## monoclinic Ge2N2O in Cm, P atom occupying an O lattice site, 1/6 substitution
PBE results
calculated widest gap near the Fermi level: 1.118 eV
calculated gap between filled and empty levels: 0.920 eV

## willemite-II trisilicon tetranitride in I-43d, Ga atom occupying a Si lattice site, 1/12 substitution
HSE03 results
calculated widest gap near the Fermi level: 4.837 eV
calculated gap between filled and empty levels: 0.000 eV
net spin moment of the cell: 0.991 μB
largest spin moment on one atom: 0.082 μB
experiment: undoped Si3N4 (amorphous): band gap 5.0 eV (298 K)

## trigonal Al3GaIn2N6 in P3m1, Si atom occupying a N lattice site (site 6 of 6), 1/18 substitution
r2SCAN results
calculated widest gap near the Fermi level: 0.722 eV
calculated gap between filled and empty levels: 0.000 eV

## rhombohedral Ag2ReCl6 in R-3, neutral Ag vacancy, simulation box of 36 atoms
HSEsol results
remark: not the ground state
calculated widest gap near the Fermi level: 1.796 eV
calculated gap between filled and empty levels: 0.256 eV
net spin moment of the cell: 11 μB
largest spin moment on one atom: 2.566 μB

## monoclinic ordered Ga0.75Al0.25As in Pm, neutral Ga vacancy (site 5 of 6), simulation box of 32 atoms
PBEsol results
calculated widest gap near the Fermi level: 0.478 eV
calculated gap between filled and empty levels: 0.000 eV
experiment: Ga0.75Al0.25As (alloy, F-43m): band gap 1.81 eV (film, 300 K, direct, reflectivity)

## rhombohedral CdPbTe2 in R-3m, neutral Pb vacancy, simulation box of 28 atoms
PBEsol0 results
remark: doubtful
calculated widest gap near the Fermi level: 0.862 eV

## trigonal ordered Mg0.25Zn0.75O in P3m1, Li atom occupying a Mg lattice site (site 1 of 2), 16.7% Li doping
BLYP+D3 results
calculated widest gap near the Fermi level: 1.397 eV
calculated gap between filled and empty levels: 0.000 eV
experiment: Mg0.25Zn0.75O (alloy, wurtzite, P63mc): band gap 3.8 eV (film, 300 K, optical absorption)

## GeSn3O8 in P2/m, neutral Sn-on-Ge antisite, 48-atom cell
r2SCAN results
calculated widest gap near the Fermi level: 1.933 eV
calculated gap between filled and empty levels: 1.933 eV

## 2H-WTe2 in P63/mmc
rev-vdW-DF2 results
calculated widest gap near the Fermi level: 0.781 eV
calculated gap between filled and empty levels: 0.781 eV
experiment: WTe2 (1T' monolayer, Pmn21): band gap 0.06 eV (monolayer, film, ARPES)

## zinc-blende beryllium monosulfide in F-43m, neutral Be vacancy, simulation box of 54 atoms
PBE results
calculated widest gap near the Fermi level: 2.771 eV
calculated gap between filled and empty levels: 0.000 eV
experiment: undoped BeS (F-43m): band gap 5.5 eV

## CaZrTa2O8 in C2, W substituting for Ta (site 2 of 2), 1 in 4
PBEsol results
calculated widest gap near the Fermi level: 2.722 eV
calculated gap between filled and empty levels: 0.000 eV

## SiO2 in P6322
revPBE results
calculated widest gap near the Fermi level: 6.176 eV
calculated gap between filled and empty levels: 6.176 eV
experiment: SiO2 (amorphous, fused silica): band gap 9.0 eV (298 K)

## GeSiO4 in I-4, neutral Si vacancy, 30-atom cell
HSE06@PBE results
calculated widest gap near the Fermi level: 5.126 eV
calculated gap between filled and empty levels: 5.126 eV

## AlGaMgO4 in R3m
HSE06 results
calculated widest gap near the Fermi level: 4.437 eV
calculated gap between filled and empty levels: 4.437 eV

## triclinic W2CuLi2O8 in P-1, N atom occupying an O lattice site (next to 1 Li and 1 W), 12.5% N doping
PBE0 results
calculated widest gap near the Fermi level: 2.264 eV
calculated gap between filled and empty levels: 2.064 eV

## orthorhombic SnHfS4 in Imma, neutral S vacancy (next to 1 Hf and 2 Sn), simulation box of 24 atoms
PBE results
calculated widest gap near the Fermi level: 0.286 eV
calculated gap between filled and empty levels: 0.286 eV

## ScBi2SbTe6 in Cm
PBE+D3(BJ) results
calculated widest gap near the Fermi level: 0.455 eV
calculated gap between filled and empty levels: 0.455 eV

## trigonal AlBN2 in P3m1, Mg atom occupying an Al lattice site (site 1 of 2), -2% biaxial strain in the (0001) plane (indexed on the ordered cell), 1 in 8
HSE06 results
calculated widest gap near the Fermi level: 4.152 eV
calculated gap between filled and empty levels: 0.000 eV
net spin moment of the cell: 0.998 μB
largest spin moment on one atom: 0.239 μB

## monoclinic ordered Ga0.25Al0.75N in Pm
r2SCAN results
calculated widest gap near the Fermi level: 4.155 eV
calculated gap between filled and empty levels: 4.155 eV
experiment: Ga0.25Al0.75N (alloy, P63mc): band gap 5.2 eV (film, doped, 295 K, photoluminescence)

## PtS2 (platinum disulphide), Al atom occupying a Pt lattice site in a sheet, 25% Al doping
HSE06 results
calculated widest gap near the Fermi level: 1.952 eV
calculated gap between filled and empty levels: 0.000 eV
largest spin moment on one atom: 0.107 μB

## rhombohedral ordered Mg0.5Zn0.5O in R3m, biaxially strained by +3% in the (0001) plane ({111} in cubic notation)
PBEsol0 results
calculated widest gap near the Fermi level: 3.786 eV
calculated gap between filled and empty levels: 3.786 eV
experiment: Mg0.5Zn0.5O (alloy, P63mc): band gap 4.5 eV (film)

## orthorhombic TiLiPO5, neutral O vacancy (site 1 of 4), simulation box of 32 atoms
PBE results
calculated widest gap near the Fermi level: 2.355 eV
calculated gap between filled and empty levels: 2.355 eV

## CsNbWO6 in Imma, neutral O vacancy (next to 2 Nb), 36-atom cell
r2SCAN results
calculated widest gap near the Fermi level: 2.613 eV
calculated gap between filled and empty levels: 0.000 eV
experiment: undoped CsNbWO6 (alloy, Fd-3m): band gap 3.5 eV (diffuse reflectance)

## trigonal SnSSe in P-3m1, biaxially strained by -0.8% in the ordered crystal's own (0001) plane
HSE06 results
calculated widest gap near the Fermi level: 1.446 eV
calculated gap between filled and empty levels: 1.446 eV
experiment: SnSSe (alloy, P-3m1): band gap 1.59 eV (nanostructure, diffuse reflectance)